Computed values

We ran r2SCAN+rVV10 on RuS2O8 in C2/m and found that its E_f is -1.21 eV atom⁻¹. We ran r2SCAN on MnAlSi in I4mm and found that its mean on-site interatomic force constant (IFC) for Mn is 287 N/m, its mean on-site interatomic force constant (IFC) for Al is 196 N/m and its mean on-site interatomic force constant (IFC) for Si is 205 N/m. When Ti2La2O5Se2 in C2/m (at 300 K) is calculated with r2SCAN, the lattice thermal conductivity κL of an individual 100 nm crystallite along the a axis is 3.4 W/(m·K), the b-axis lattice thermal conductivity of a single 100 nm grain is 3.5 W/(m·K) and the intragranular κ_lat along the c axis (grain size 100 nm) is 1.3 W/(m·K). We ran r2SCAN+U+rVV10 and HSE06 on Mo2Cs3I9 in P63/mmc and found that its maximum polar-mode LO frequency ωLO is 207 cm^-1. We ran r2SCAN on Ga4SrO7 in Pmn21 and found that its square root of the per-axis mean-square displacement (MSD) of Sr at 298 K is 0.135 Å, its square root of the per-axis mean-square displacement (MSD) of Ga at 298 K is 0.090 Å and its square root of the per-axis mean-square displacement (MSD) of O at 298 K is 0.112 Å. When MgBi4O8 in P1 is calculated with r2SCAN, the effective e33 along the optimum direction is 2.76 C/m², the effective d33 along the optimum direction is 64.5 pC/N, the maximum piezoelectric strain constant in shear is 139 pC/N, the magnitude of the piezoelectric charge constant under hydrostatic pressure is 10.8 pC/N, the highest longitudinal piezoelectric coefficient g is 204 mV m/N and the largest electromechanical coupling k_t² is 25.5 %. When PdLa2S3 in C2/c is calculated with HSE06 with spin–orbit coupling, the undoped electrical conductivity over relaxation time along the best-conducting direction at 900 K is 0.00045 ×10¹⁸ per Ω m s, the undoped electrical conductivity normalised by relaxation time τ (second principal axis, 900 K) is 0.00015 ×10¹⁸ per Ω m s and the smallest eigenvalue of the σ/τ tensor at zero doping and 900 K is 9.8e-05 ×10¹⁸ per Ω m s. In experiments on Ni7Ba2F18 (P-1), the volume is 12.29 Å³/atom (diffraction). We ran r2SCAN+U on Ni7Ba2F18 in P-1 and found that its average volume per atom is 12.3 Å3/atom. We ran r2SCAN with spin–orbit coupling on holes in MgZn3S4 in Pm and found that its peak thermoelectric power factor per relaxation time at 300 K for a thermopower magnitude of 100 μV/K or more is 12 ×10¹⁰ W/(m K² s). When CaGe3 in I4/mmm is calculated with r2SCAN, the square root of the per-axis mean-square displacement (MSD) of Ca at 298 K is 0.107 Å and the square root of the per-axis mean-square displacement (MSD) of Ge at 298 K is 0.109 Å. When Al2ZnSiO6 in C2/c is calculated with r2SCAN, the square root of the per-axis mean-square displacement (MSD) of Zn at 298 K is 0.103 Å, the square root of the per-axis mean-square displacement (MSD) of Al at 298 K is 0.078 Å, the square root of the per-axis mean-square displacement (MSD) of Si at 298 K is 0.076 Å and the square root of the per-axis mean-square displacement (MSD) of O at 298 K is 0.104 Å. We ran r2SCAN+rVV10 on simple cubic Bi in Pm-3m and found that its total magnetic moment per atom is 0.00 μB per atom. We ran r2SCAN+rVV10 on GaMgAgTe3 in Cm (at 300 K) and found that its 50% quantile of the κL-weighted phonon frequency distribution is 22 cm^-1 and its 90% quantile of the κL-weighted phonon frequency distribution is 72 cm^-1. We ran r2SCAN on SnZn2GeP4 in I-4 and found that its P c-axis RMS displacement at 298 K is 0.083 Å and its rms thermal displacement of P atoms normal to the c axis at 298 K is 0.083 Å. When Al9Co3Y2 in Cmcm is calculated with r2SCAN, the Al rms displacement from equilibrium along a, ⟨u_a²⟩^(1/2), at 298 K is 0.071 Å, the b-axis RMS displacement of Al at 298 K is 0.072 Å and the Al c-axis RMS displacement at 298 K is 0.080 Å. We ran r2SCAN+rVV10 on ZrNH3F4 in P-1 and found that its specific heat cv at 298 K is 0.760 J/g·K. We ran r2SCAN on HgAg2SiSeS3 in Cm and found that its frequency of the strongest IR mode is 472 cm^-1, its intensity of the strongest IR band is 804 km/mol, its total IR intensity is 2628 km/mol and its maximum polar-mode LO frequency ωLO is 523 cm^-1. When negative charge carriers (e⁻) in GaAl2P3O12 in C2 is calculated with HSE06 with spin–orbit coupling, the maximum PF/τ at 300 K is 3.1 ×10¹⁰ W/(m K² s), the maximum PF/τ at 600 K is 8.1 ×10¹⁰ W/(m K² s) and the maximum PF/τ at 900 K is 13 ×10¹⁰ W/(m K² s). We ran r2SCAN on BiLuO2 in R-3m (at 300 K) (remark: metallic, and in good metals electrons carry most of the heat; the lattice part leaves out scattering by electrons, so may be too high) and found that its lattice thermal conductivity κL of an individual 100 nm crystallite along the a axis is 5.9 W/(m·K), its b-axis lattice thermal conductivity of a single 100 nm grain is 5.9 W/(m·K) and its intragranular κ_lat along the c axis (grain size 100 nm) is 5.1 W/(m·K). When Al2CS in I-42d is calculated with r2SCAN, the square root of the per-axis mean-square displacement (MSD) of Al at 298 K is 0.072 Å, the square root of the per-axis mean-square displacement (MSD) of C at 298 K is 0.070 Å and the square root of the per-axis mean-square displacement (MSD) of S at 298 K is 0.070 Å. When CuAl5Te8 in C2 (at 600 K) is calculated with r2SCAN+rVV10, the 50% quantile of the κL-weighted phonon frequency distribution is 34 cm^-1 and the 90% quantile of the κL-weighted phonon frequency distribution is 75 cm^-1. When BiCa4SbO in I4mm (at 300 K) is calculated with r2SCAN+rVV10, the 50% quantile of the κL-weighted phonon frequency distribution is 35 cm^-1 and the 90% quantile of the κL-weighted phonon frequency distribution is 229 cm^-1. When CaLa2Ta2N6 in I4/mmm is calculated with r2SCAN with spin–orbit coupling (remark: The undoped crystal's own electrons and holes change the coefficient by 10 μV/K or more up to 10¹⁸ per cm³ at 300 K, up to 10¹⁹ at 600 K and up to 10²⁰ at 900 K, and the second set's often at heavier doping and lower temperature too. Those values, of which some even have their sign reversed, hang on the gap, and on giving electrons and holes the same relaxation time. r2SCAN usually makes a gap too narrow. HSE06 gives these bands a gap of 0.78 eV), the intrinsic carrier concentration at 300 K is 9.7e+16 cm⁻³, the intrinsic carrier concentration at 600 K is 3.8e+18 cm⁻³ and the intrinsic carrier concentration at 900 K is 1.7e+19 cm⁻³. When electrons in MgAl2S4 in R-3m is calculated with r2SCAN with spin–orbit coupling, the thermopower at 600 K for a doping level of 1e+18 cm⁻³ is -668 uV/K, the thermopower at 600 K for a doping level of 1e+19 cm⁻³ is -470 uV/K, the thermopower at 600 K for a doping level of 1e+20 cm⁻³ is -278 uV/K and the thermopower at 600 K for a doping level of 1e+21 cm⁻³ is -108 uV/K.